Calculated properties

Q: What does PET-OMat-S (machine-learned potential) give for FeMnNi (space group P3m1, trigonal)?
A: The compression modulus is 123 GPa.

Q: What does BLYP give for Fe₂Tl (space group Cmmm, orthorhombic) (remark: not the ground state)?
A: The magnetic moment per atom is 0.00 μB per atom.

Q: What does GGA-PBE give for Heusler LiAg2Sn (space group Fm-3m)?
A: The cell volume per atom is 18.7 Å³ per atom.
As measured, it has a volume of 17.90 Å³/atom (293 K, diffraction).

Task: estimate the GGA-PBE result for a sheet of VReS4 (+1.5% uniaxial strain along a shortest lattice vector).
Answer: transverse in-plane strain ε_trans -0.345 %

Task: estimate the rev-vdW-DF2 result for Ga3B3N5As (space group P3m1).
Answer: E_form 0.24 eV per atom

Task: estimate the SevenNet-0+D3(BJ) (machine-learned potential) result for Hf₃S₄Se₂ (space group P-3m1, trigonal).
Answer: cell volume per atom 22.2 Å³ per atom

Task: estimate the GGA-PBE result for D023 zirconium trialuminide (space group I4/mmm, tetragonal).
Answer: density of electronic states g(E) within roughly 0.2 eV on either side of the Fermi level 0.272 states/eV per atom

Task: estimate the GGA-PBE result for HfZrCN (space group P4/mmm, tetragonal).
Answer: cell volume per atom 12.2 Å³ per atom

Task: estimate the PET-OMat-S (machine-learned potential) result for In₄Al₂As₃Sb₃ (space group P3m1, trigonal) (uniaxially strained by +1.6% along [11-20], zero transverse strain).
Answer: energy relative to the unstrained structure 1.890 meV per atom and uniaxial tensile stress (negative in compression) 1.227 GPa

Task: estimate the r2SCAN+D3(BJ) result for Al₃As₂Sb (space group Imm2, orthorhombic) (biaxially strained by +1% in the (001) plane).
Answer: cell volume per atom 24.8 Å³ per atom

Task: estimate the MACE-MPA-0 (machine-learned potential) result for CrMnB₈ (space group C2/m, monoclinic) (ε_[100] = +1.2%, uniaxial).
Answer: cell volume per atom 7.5 Å³ per atom

Q: What does PBE+D3(BJ) give for TaReS2Te2 (space group P3m1) (+1.5% biaxial strain in the (0001) plane)?
A: The density of electronic states g(E) within roughly 0.2 eV on either side of the Fermi level is 0.825 states/eV per atom, the energy relative to the unstrained structure is 3.779 meV per atom and the half-trace of the in-plane stress tensor (compression negative) is 1.931 GPa.

Task: estimate the GGA-PBEsol result for CsRbClI (space group P4mm, tetragonal).
Answer: compression modulus 10 GPa

Q: What does revPBE give for MgAg6P4 (space group P-6m2)?
A: The density of electronic states g(E) within roughly 0.4 eV on either side of the Fermi level is 0.331 states/eV per atom.

Q: What does PBE+D3 give for trigonal elemental selenium (biaxially strained by +0.5% in the (0001) plane)?
A: The energy relative to the unstrained structure is 0.083 meV per atom and the half-trace of the in-plane stress tensor (compression negative) is 0.100 GPa.

Q: What does PBE+D3(BJ) give for Sb₄As₃I₃ (space group C2/m, monoclinic) (biaxially strained by -1% in the (001) plane)?
A: The density of electronic states g(E) within roughly 0.2 eV on either side of the Fermi level is 0.444 states/eV per atom, the energy relative to the unstrained structure is 1.027 meV per atom and the half-trace of the in-plane stress tensor (compression negative) is -0.497 GPa.